First-principles data

CdSnSe2 (P4/mmm, No. 123), in the unit cell of CdHgSe2 | HSE06 | theoretical VBM–CBM gap: 0.0 eV
Ni2CuPb (I4/mmm, No. 139) | vdW-DF3-opt2 (remark: without LO-TO splitting) | maximum zone-center phonon frequency (no LO-TO splitting): 211 1/cm
Ti2Sn (P6_3/mmc, No. 194), (0001)-plane biaxial strain: -1.5% | r2SCAN-L | density of states within about 0.2 eV of the Fermi energy: 0.549 states/eV per atom | strain energy: 8.914 meV atom⁻¹ | ⟨σ∥⟩ (tension positive): -4.855 GPa
Au4AgIn (C2/m, No. 12), ε = +1.6% along [001], all other strain components zero | PET-OMAD-S (machine-learned potential) | lowest zone-center optical phonon frequency (negative if imaginary): 51.00 1/cm
MgCu2Ga (P4/mmm, No. 123), [100], [001] shear strain component = +3.6% | HISS | theoretical VBM–CBM gap: 0.0 eV
Y2Sc2Si2N (I4/mmm) | r2SCAN | room-temperature resistivity: 108 μΩ cm
rutile germanium dioxide (P4_2/mnm, No. 136), [001], [110] shear strain component = +4.5% | r2SCAN (remark: without LO-TO splitting) | maximum zone-center phonon frequency (no LO-TO splitting): 857 1/cm [lab value: unstrained GeO2 (rutile-type, P42/mnm): highest zone-centre phonon = 873 cm⁻¹ (300 K, micro-Raman spectroscopy)]
SrPdAs (P6_3/mmc, No. 194), in the unit cell of SrPdP | HSE03+SOC | theoretical VBM–CBM gap: 0.0 eV
Be5Pt (F-43m, No. 216) | PBEsol | V/N: 9 Å3/atom
TiN (R3m) | HSE06 (remark: doubtful: it includes the strain energy of another functional's geometry) | total energy with respect to the NaCl-type structure: 82.28 meV atom⁻¹
SrSiN2 (I-42d, No. 122), in the unit cell of SrGeN2 | HSE06 | mean nearest-neighbour (NN) spacing: 2.027 Å | ⟨dNN⟩ (Si site, 4-fold coordination): 1.791 Å
Ga3AlAs3N (Pmm2, No. 25), in the unit cell of Ga3AlP3N | PBEsol | density of states within about 0.2 eV of the Fermi energy: 0.046 states/eV per atom
calcium disulfide (I4/mcm, No. 140) | r2SCAN | electron band mass: 0.58 mₑ
Sc6Au4AlIn (I4/mmm) | r2SCAN | V/N: 20 Å3/atom
BaRuAs (P4/nmm) | r2SCAN | lowest zone-center optical phonon frequency (negative if imaginary): 62.21 1/cm
BaSrY2Se6 (Cm) | PBEsol (remark: without LO-TO splitting) | maximum zone-center phonon frequency (no LO-TO splitting): 221 1/cm